Simulation summary

Pb2Si4C5Ge (Cm) | PET-OMat-S (machine-learned potential) | bulk modulus: 130 GPa
Hf2S3Se (P3m1), neutral Se vacancy, 24-atom cell | HSEsol (remark: doubtful: the moment doesn't fit the electron count, so bands are partly filled on this k-mesh) | calculated max. energy gap near EF: 0.523 eV | calculated gap between the highest occupied and lowest unoccupied levels: 0.000 eV | net magnetic moment of the simulation cell (spin only): 1.5 Bohr magnetons | largest atomic spin magnetic moment: 0.203 Bohr magnetons
HfWTi2O8 (Cmm2), In substituting for Ti (site 2 of 2), 1 in 4 | DFT-PBEsol (remark: doubtful) | D(E) averaged from about 0.4 eV below to about 0.4 eV above EF: 0.367 states/eV per atom | spin polarization around the Fermi energy: 12.06 % | largest atomic spin magnetic moment: 0.128 Bohr magnetons
Si3H (P-3m1, #164) | HSEsol (remark: doubtful: the step to a band edge, which was taken from another method's bands, may not hold here) | calculated energy gap: 1.45 eV
rock-salt NaBr (Fm-3m), S substituting for Br, 1 in 16 | optB88-vdW | calculated max. energy gap near EF: 3.705 eV | calculated gap between the highest occupied and lowest unoccupied levels: 0.000 eV [measured: undoped NaBr (Fm-3m): band gap 7.1 eV]
Ga2NAs (R3m, #160), neutral Cu in an interstitial position, 28-atom cell | revPBE+D3(BJ) | D(E) averaged from about 0.4 eV below to about 0.4 eV above EF: 0.162 states/eV per atom
Sn2GeSi5 (Cm), neutral Si-on-Sn antisite (site 2 of 4), 48-atom cell, from the pure elements | PET-OMat-S (machine-learned potential) | energy of formation: -0.42 eV
K3TaO8 (potassium tantalum oxide) (I-42m, #121), neutral K vacancy defect (4-fold site), 24-atom cell, from the pure elements | DFT-PBEsol | energy of formation: 4.00 eV
BeTe (beryllium telluride) (F-43m, #216), (110)-oriented surface, 9.9 Å film | DFT-PBE | valence band maximum below the vacuum level: 5.25 eV
Cd3Al2SnO8 (Cm) | DFT-PBE | crystal density: 5.928 g/cm^3 | average nearest-neighbor distance ⟨dNN⟩: 2.002 Å | unit cell dimension a: 18.29 Å | unit-cell parameter b: 3.336 Å | c: 5.904 Å | ∠(a, c) of the conventional cell: 97.13 degrees
Al2GaB3N3As3 (P-62m, #189) | PBE+D3(BJ) | V/N: 15.4 Å³ per atom
ordered MnS0.5Te0.5 (R3m, #160), (11-20)-oriented surface, 8.3 Å film | DFT-PBE | net magnetization: 2.48 μB/atom
MoW2Se3Te3 (Cm, #8) | PET-OMat-S+D3(BJ) (machine-learned potential) | formation energy per atom: -0.35 eV/atom
RuAl2 intermetallic, slab cut parallel to the (10-10) plane, about 15 Å thick ({211} on the underlying cubic axes) | DFT-PBEsol | work function: 4.34 eV
ZrSnS2Se2 (P2/m, #10) | PBE+D3(BJ) | formation energy per atom: -0.92 eV/atom
In3Al3P3Sb2As (P31m, #157) | DFT-PBE | crystal density: 4.326 g/cm^3 | average nearest-neighbor distance ⟨dNN⟩: 2.553 Å | unit cell dimension a: 7.275 Å | c: 7.007 Å | mean As–neighbor distance (4 nearest neighbors): 2.567 Å | mean Sb–neighbor distance (4 nearest neighbors): 2.724 Å
WSSe (P3m1), sheet, 1 layer | DFT-r2SCAN (remark: doubtful) | valence band maximum below the vacuum level: 5.94 eV
AlGaN2 (P3m1), (11-20) surface, 9.5 Å film | GLLB-SC | calculated Eg^dir: 4.241 eV
hcp Cd (P6_3/mmc, #194), substitutional Al, 1 in 36 | DFT-r2SCAN (remark: doubtful: it includes the strain energy of another functional's geometry) | substitution energy E_sub: 0.57 eV
θ-TaN, (11-20)-oriented surface, 10.2 Å film | PW91 (remark: doubtful: it includes the strain energy of another functional's geometry) | surface energy γ: 3.08 J/m2
ordered W0.5Mo0.5Si2 (C2/m, #12) | DFT-PBEsol | unit cell dimension a: 8.447 Å | unit-cell parameter b: 3.196 Å | c: 6.392 Å | crystal density: 8.152 g/cm^3 | average nearest-neighbor distance ⟨dNN⟩: 2.591 Å | ∠(a, c) of the conventional cell: 112.2 degrees
3R-MoS2 | PET-OMat-S+D3(BJ) (machine-learned potential) | formation energy per atom: -1.01 eV/atom [measured: MoS2 (P63/mmc): formation enthalpy -64.96 kcal/mol, or -0.939 eV/atom]
CoAl4 intermetallic (R-3m, #166), (10-11)-oriented surface, 9.8 Å film | DFT-PBE | calculated energy gap: 0.00 eV
ordered Mg0.5Zn0.5O (P3m1, #156) | PBE+D3(BJ) | calculated energy gap: 1.75 eV [measured: Mg0.5Zn0.5O (alloy, P63mc): band gap 4.5 eV (film)]